[DFT-PBEsol] NaBiS2 (sodium bismuth sulfide) (R-3m, No. 166), -1.5% (0001) biaxial strain, out-of-plane dimension fixed: computed band gap = 1.44 eV; vs experiment: NaBiS2 (alloy, Fm-3m): band gap 1.4 eV (nanostructure, optical absorption)
[LDA (VWN)] ordered Hg0.5Zn0.5Te (R3m, No. 160): computed band gap = 0.00 eV
[GW (G0W0@LDA)] InAlSb2 (P-4m2), at 4 GPa: computed band gap = 1.12 eV
[DFT-PBE] TiSn2S6 (titanium tin sulfide), two-dimensional crystal, +0.75% in-plane biaxial strain: computed band gap = 0.62 eV
[DFT-PBE] Cd2MgS2Se (P3m1, No. 156): computed band gap = 1.03 eV
[DFT-PBE] V6SiAs (Pm-3, No. 200), ε_[001] = -0.5%, uniaxial: computed band gap = 0.00 eV
[SCAN] Ni4AuCuSn2 intermetallic (Amm2, No. 38), ε_[100] = +1%, uniaxial: computed band gap = 0.00 eV
[HSE06@PBE] As2Te3, two-dimensional crystal: computed band gap = 1.28 eV